First-principles data

DFT-PBEsol run on CsCl-type PuS finished: V/N = 19.2 Å^3/atom [expt.: PuS (Fm-3m): volume = 21.27 Å³/atom (diffraction)]
DFT-r2SCAN run on orthorhombic Ca2ScBiSn2O9 (Cmmm, orthorhombic) finished: V/N = 13.2 Å^3/atom
rSCAN run on tetragonal Ni2Al3 intermetallic (I4/mmm, tetragonal) finished: density of states N(E) averaged over approximately EF ± 0.2 eV = 0.248 states/eV per atom
optB88-vdW run on tetragonal LaNiAs2 (lanthanum nickel arsenide) (P4/nmm, tetragonal), +1% equibiaxial strain in (001) finished: density of states N(E) averaged over approximately EF ± 0.2 eV = 0.707 states/eV per atom
rVV10 run on triclinic C9H5N (P-1, triclinic), at p = 1 GPa finished: V/N = 10.1 Å^3/atom [expt.: C9H5N (P-1) at ambient pressure: volume = 11.28 Å³/atom (120 K, diffraction)]
sX-LDA run on monoclinic Bi2Ga2Te3S3 (Pm, monoclinic), at the lattice parameters of Bi2In2Te3S3 finished: calculated energy band gap = 0.39 eV
DFT-r2SCAN run on Li4FeP2 (Immm) finished: V/N = 22.7 Å^3/atom
DFT-r2SCAN run on Nb5Mo3 (P4/mmm), at 10 GPa finished: reflectance at 589 nm = 60.15 %, refractive index at a wavelength of 589 nm = 3.468, optical constant k at λ = 589 nm = 3.853, refractive index at a wavelength of 193 nm = 1.021, optical constant k at λ = 193 nm = 3.212
DFT-r2SCAN run on tetragonal VAu7 intermetallic (I4/mmm, tetragonal), at the lattice parameters of VPd7 finished: density of states N(E) averaged over approximately EF ± 0.2 eV = 0.390 states/eV per atom, spin polarization around the Fermi energy = 33.90 %, largest atomic spin magnetic moment = 2.197 μ_B
PET-MAD-S 1.6+D3(BJ) (machine-learned potential) run on orthorhombic La2S2HF (Ama2, orthorhombic) finished: isotropic shear modulus μ (Hill approximation) = 44.09 GPa, Hill-averaged Young's modulus = 112.4 GPa, maximum zone-centre phonon frequency ω_max of the modelled cell = 1059 1/cm, relative energy vs. P-6m2 ordering = 0.439 meV/atom, Poisson's ratio νH in the Hill approximation = 0.275, vL (polycrystal) = 5.135 km s⁻¹
vdW-DF2 run on cubic TiNbCo4 intermetallic (F-43m, cubic) finished: enthalpy of formation = -0.23 eV atom⁻¹
HSEsol run on orthorhombic HfBr2I2 (Cmmm, orthorhombic), at the lattice parameters of PtBr2I2 finished: calculated energy band gap = 1.56 eV
DFT-PBEsol run on cubic PuMg2 intermetallic (Fd-3m, cubic) finished: density = 6.582 g/cc, average nearest-neighbour interatomic distance = 3.137 angstrom, lattice constant a = 8.391 angstrom, mean bond length between the Mg site and its 6 nearest neighbours = 2.967 angstrom [expt.: PuMg2 (CaF2 type, Fm-3m): density = 4.83 g/cm³ (X-ray)]
DFT (LDA) run on tetragonal Sc3Cu4 intermetallic (I4/mmm, tetragonal) finished: net magnetic moment μ = 0.00 μB per atom
DFT-HSE06 run on ZnPbTi4N2 (P-6m2), +1.6% biaxial strain in the (0001) plane finished: density of states N(E) averaged over approximately EF ± 0.2 eV = 0.469 states/eV per atom, elastic strain energy = 6.190 meV/atom, avg. in-plane stress (+ = tension) = 4.364 GPa
DFT-PBEsol run on AlSiSb (P3m1), +3% biaxial strain in the (11-20) plane finished: elastic strain energy = 17.64 meV/atom, avg. in-plane stress (+ = tension) = 3.508 GPa
MACE-MPA-0 (machine-learned potential) run on orthorhombic Ga2SiO5 (Pnma, orthorhombic) finished: enthalpy of formation = -2.35 eV atom⁻¹
DFT-r2SCAN run on tetragonal SnTiSe4 (tin titanium selenide) (P-42c, tetragonal) finished: density of states N(E) averaged over approximately EF ± 0.4 eV = 0.165 states/eV per atom
HSE06+D3 run on 3R-MoS2 (R3m, rhombohedral), +1.5% shear, axes [1-100] and [0001] finished: calculated energy band gap = 1.58 eV
EAM (force field) run on hexagonal CoPd5 intermetallic (P-6m2, hexagonal), -0.8% equibiaxial strain in (0001) finished: elastic strain energy = 2.000 meV/atom, avg. in-plane stress (+ = tension) = -2.867 GPa
MACE-MPA-0 (machine-learned potential) run on hexagonal In3Sn intermetallic (P63/mmc, hexagonal) (remark: without LO-TO splitting) finished: highest optical phonon frequency at Γ = 96 1/cm
rVV10 run on 1T-SiTe2 finished: V/N = 28.8 Å^3/atom
DFT-r2SCAN run on tetragonal Ru2PO5 (I41/amd, tetragonal), at the lattice parameters of Fe2PO5 finished: optical constant k at λ = 589 nm = 0.599, refractive index at a wavelength of 193 nm = 2.363, optical constant k at λ = 193 nm = 0.730
DFT (LDA) run on trigonal Ba3CaRu2O9 (barium calcium ruthenium oxide) (P-3m1, trigonal) finished: density of states N(E) averaged over approximately EF ± 0.4 eV = 0.608 states/eV per atom